{"formula": "trigonal CsSiO₆I", "sg": "P312, trigonal", "xc": "PBE0+SOC", "theoretical bandgap energy [eV]": 5.70}
{"formula": "monoclinic BaC₂N₂S₂", "sg": "C2/c, monoclinic", "xc": "GLLB-SC", "theoretical bandgap energy [eV]": 6.55}
{"formula": "trigonal Cd₅Hg₃S₈", "sg": "P3m1, trigonal", "xc": "PET-OMat-S (machine-learned potential)", "V/N [A^3/atom]": 26.5}
{"formula": "α-SnS", "case": "ε_biax = -1.2% in the (010) plane", "xc": "mBJ", "theoretical bandgap energy [eV]": 1.31, "lab value": "unstrained SnS (Pnma): band gap = 1.08 eV (300 K, optical absorption)"}
{"formula": "AgIn2GaF6", "sg": "P-3m1", "xc": "r²SCAN", "remark": "without LO-TO splitting", "highest optical phonon frequency at Γ [cm⁻¹]": 508}
{"formula": "monoclinic Ca₂TaN₃", "sg": "C2/c, monoclinic", "xc": "HSE06", "lowest zone-centre optic mode frequency (negative when imaginary) [cm⁻¹]": 96.55}
{"formula": "BaBi2O4", "sg": "C2/m", "case": "+2.4% biaxial strain in the (100) plane", "xc": "r2SCAN+D3(BJ)-ATM", "V/N [A^3/atom]": 20.1}
{"formula": "hexagonal Sc₂TiZn₆", "sg": "P6/mmm, hexagonal", "xc": "MACE-MPA-0 (machine-learned potential)", "lowest zone-centre optic mode frequency (negative when imaginary) [cm⁻¹]": 91.74}
{"formula": "tetragonal Nb₃Ga₂", "sg": "P4/mbm, tetragonal", "xc": "HSE06", "theoretical bandgap energy [eV]": 0.00}
{"formula": "stannite Ag₂CoSnS₄", "case": "ε_biax = +1.6% in the (100) plane", "xc": "PBEsol", "V/N [A^3/atom]": 21.5}
{"formula": "monoclinic La₃H₃I₂ClBr₃", "sg": "Cm, monoclinic", "xc": "rVV10", "theoretical minimum direct energy gap [eV]": 3.291}
{"formula": "cubic IrCd₂", "sg": "Fm3̄m, cubic", "xc": "N12-SX", "density of states within about 0.2 eV of the Fermi energy [states/eV per atom]": 0.337, "mean Fermi velocity ⟨v_F⟩ [10⁵ m/s]": 7.454}
{"formula": "monoclinic IrN₂", "sg": "P2₁/c, monoclinic", "xc": "PET-OMat-S (machine-learned potential)", "V/N [A^3/atom]": 9.4}
{"formula": "tetragonal HfGaSe", "sg": "P4/nmm, tetragonal", "xc": "r²SCAN", "a-axis length [Å]": 3.655, "c [Å]": 8.469, "volumetric mass density [g/cm^3]": 9.603, "average nearest-neighbor distance [Å]": 2.696}
{"formula": "rhombohedral TiVMo₂O₆", "sg": "R3, rhombohedral", "case": "biaxially strained by +3.6% in the (0001) plane, cell otherwise fixed", "xc": "GAM", "magnetic moment per atom [μ_B/atom]": 0.55}
{"formula": "tetragonal LaCuAuGe₂", "sg": "I4̄m2, tetragonal", "xc": "WC", "V/N [A^3/atom]": 19.2}
{"formula": "cubic Sc₄Au₄SnGe₃", "sg": "P4̄3m, cubic", "xc": "PBEsol", "polycrystalline shear modulus in the Voigt-Reuss-Hill approximation [GPa]": 46.14, "Young's modulus (Voigt–Reuss–Hill average) [GPa]": 120.9, "maximum phonon frequency at Γ (simulation cell) [cm⁻¹]": 255.4, "E_mix (ref. ScAuSn and ScAuGe, both F4̄3m) [meV per atom]": 10.60, "ν_H": 0.310, "aggregate compressional wave velocity V_P [km/s]": 4.355}
{"formula": "orthorhombic HfO₂", "sg": "Pca2₁, orthorhombic", "case": "ε_biax = -3% in the (001) plane", "xc": "TPSS", "theoretical minimum direct energy gap [eV]": 4.499, "lab value": "unstrained HfO2 (monoclinic, P21/c): smallest direct gap = 5.61 eV (powder, 300 K, diffuse reflectance)"}
{"formula": "cubic Ba₂BiTaO₆", "sg": "Fm3̄m, cubic", "xc": "evGW@r2SCAN", "theoretical bandgap energy [eV]": 4.37, "lab value": "Ba2BiTaO6 (R-3): band gap = 3.2 eV (film, 40 nm, optical absorption)"}
{"formula": "orthorhombic MgSiN2", "sg": "Pna21", "case": "+1.5% biaxial strain in the (100) plane", "xc": "HISS", "theoretical bandgap energy [eV]": 6.30, "lab value": "unstrained MgSiN2 (Pna21): band gap = 5.6 eV (X-ray emission and absorption)"}
{"formula": "monoclinic Ge₃S₂Se", "sg": "C2/c, monoclinic", "xc": "TM", "remark": "doubtful: it includes the strain energy of another functional's geometry", "heat of formation [eV atom⁻¹]": -0.21}
{"formula": "hexagonal CsRbI₂", "sg": "P6̄m2, hexagonal", "xc": "r²SCAN", "V/N [A^3/atom]": 54.6}
{"formula": "cubic Ag₃VTe₄", "sg": "P4̄3m, cubic", "case": "ε_biax = +1% in the (110) plane", "xc": "PET-OMat-S (machine-learned potential)", "remark": "without LO-TO splitting", "highest optical phonon frequency at Γ [cm⁻¹]": 256}
{"formula": "C38-type MnAlGe", "case": "ε_biax = +2% in the (110) plane", "xc": "r²SCAN", "theoretical bandgap energy [eV]": 0.00, "lab value": "unstrained MnAlGe (P4/nmm): band gap = 0 eV (metallic, no gap)"}
{"formula": "Hf3TaN4", "sg": "Pmm2", "xc": "r2SCAN+D3(BJ)-ATM", "V/N [A^3/atom]": 11.3}
{"formula": "monoclinic FeSbS", "sg": "P2₁/c, monoclinic", "xc": "PET-OMAD-S (machine-learned potential)", "remark": "without LO-TO splitting", "highest optical phonon frequency at Γ [cm⁻¹]": 417}
{"formula": "tetragonal Ba₃Sc₂Cu₂O₅Te₂", "sg": "I4/mmm, tetragonal", "xc": "HISS", "bulk elastic modulus [GPa]": 82}
{"formula": "tetragonal RuRh₂Ga₃", "sg": "P4/mmm, tetragonal", "xc": "PBEsol", "bulk elastic modulus [GPa]": 218}
{"formula": "cubic B₄AsN₃", "sg": "P4̄3m, cubic", "xc": "PBEsol0", "theoretical bandgap energy [eV]": 2.25}
{"formula": "Fr2PI4Br", "sg": "I4mm", "xc": "r2SCAN+D3(BJ)-ATM", "V/N [A^3/atom]": 47.2}
{"formula": "tetragonal VNi₂Ag", "sg": "P4/mmm, tetragonal", "xc": "vdW-DF2", "remark": "doubtful", "mean Fermi velocity ⟨v_F⟩ [10⁵ m/s]": 2.557}
{"formula": "CaAl2Te4", "sg": "P4/nbm", "case": "-1% biaxial strain in the (001) plane", "xc": "WC", "V/N [A^3/atom]": 29.7}